When Pb2SeO4F2 (space group C2/c) is calculated with r2SCAN+rVV10, the computed band gap is 3.60 eV.

We ran mBEEF on a (10-10)-oriented surface of TiNbSi (space group P-62m) (17.6 Å thick layer) and found that its computed band gap is 0.00 eV.

When the (11-20) surface of Ta3TiC4 (space group R-3m) (6.2 Å film) is calculated with HISS, the computed band gap is 0.00 eV.

We ran HISS on a (110)-oriented surface of ordered Hg0.5Zn0.5S0.5Se0.5 (space group P222_1) (8.1 Å thick layer) and found that its computed band gap is 2.56 eV.

We ran HSE12s on MnAl6Si2 (space group P-62m) and found that its computed band gap is 0.00 eV.

We ran DFT-r2SCAN on PbBi2Te4 (space group C2/m) and found that its computed band gap is 0.85 eV. Experimentally, PbBi2Te4 (phase not stated) has a band gap of 0.2 eV (approximate).

We ran DFT-HSE06 on a (0001)-oriented surface of Ni3AuBi8 (space group R-3) (3.7 Å thick layer) and found that its computed band gap is 0.00 eV.

When a (100)-oriented surface of ThSi2-type uranium disilicide (3.8 Å thick layer) is calculated with DFT-PBEsol, the computed band gap is 0.00 eV.

When a (10-11)-oriented surface of Ta10Ge7 (space group P-31m) (8.4 Å thick layer) is calculated with r2SCAN-L, the computed band gap is 0.00 eV.

We ran DFT-HSE06 on a (11-20)-oriented surface of ordered In0.75Ga0.25P0.5Sb0.5 (space group R3m) (6.5 Å thick layer) and found that its computed band gap is 0.95 eV.

We ran DFT-HSE06 on ordered MgSe0.1S0.1Te0.8 (space group C222) and found that its computed band gap is 3.03 eV.

We ran DFT-HSE06 on a thin film exposing the (010) face of TiRh2 (thickness: approx. 12 Å) and found that its computed band gap is 0.00 eV.

We ran DFT-PBEsol on the (10-10) surface of CoPt5 (space group P-62m) (4.1 Å film) and found that its computed band gap is 0.00 eV.

When Ba2CaSnTe4 (space group P2/m) is calculated with rSCAN, the computed band gap is 1.74 eV.

When copper germanate (space group C2/m) is calculated with HSE06+D3 (remark: not the ground state), the computed band gap is 3.48 eV. Experimentally, CuGeO3 (Pmma) has an optical gap of 3.5 eV (roughly, at an unstated temperature, from the absorption edge).

When ordered RbKZnSi0.5Ge0.5 (space group Amm2) is calculated with DFT-HSE06, the computed band gap is 0.77 eV.

When the (11-20) surface of Mg3La2Zn3 (space group R3m) (5.0 Å film) is calculated with DFT-HSE06, the computed band gap is 0.00 eV.

We ran SG4 on FeTi2Si2 (space group C2/m) and found that its computed band gap is 0.00 eV.

We ran PBEsol+DMFT on YCu2O4 (space group I41/a) and found that its computed band gap is 0.00 eV.

We ran r2SCAN+rVV10 on a sheet of PdGeS3 (space group Cmc21) (1 layer) and found that its computed band gap is 0.98 eV.

When a (11-20)-oriented surface of MgHf2C (space group R-3m) (8.1 Å thick layer) is calculated with DFT-HSE06, the computed band gap is 0.00 eV.

We ran DFT-PBEsol on a (110)-oriented surface of Sc5Co4Cu (space group P4/mmm) (4.3 Å thick layer) and found that its computed band gap is 0.00 eV.

We ran DFT-r2SCAN on the (110) surface of Ti3NbRu4 (space group P4/mmm) (6.5 Å film) and found that its computed band gap is 0.00 eV.

We ran HISS on Y5LuRu4Ni2 (space group I4/mmm) and found that its computed band gap is 0.00 eV.

We ran DFT-HSE06 on Ti2Ru3BiSb (space group Cm) and found that its computed band gap is 1.05 eV.

When the (110) surface of MgAgP (space group F-43m) (6.4 Å film) is calculated with DFT-HSE06, the computed band gap is 0.61 eV.

When a (101)-oriented surface of Mg4SnSb (space group P4/mmm) (7.8 Å thick layer) is calculated with DFT-HSE06, the computed band gap is 0.00 eV.

When W6Nb3Mo3Pt4 (space group Fmm2) is calculated with DFT-r2SCAN, the computed band gap is 0.00 eV.

We ran v2-sregTM on ZrN (space group P-62m) and found that its computed band gap is 0.00 eV. Experimentally, ZrN (phase not stated) has a band gap of 0 eV (metallic, no gap).

We ran evGW0@r2SCAN on HfPt2S6 (space group R-3) and found that its computed band gap is 2.37 eV.

We ran DFT-HSE06 on a (11-20)-oriented surface of Sc2PBi (space group R3m) (7.4 Å thick layer) and found that its computed band gap is 0.00 eV.

When the (100) surface of Ag2GaBS4 (space group I-4) (8.2 Å film) is calculated with DFT-PBEsol, the computed band gap is 1.49 eV.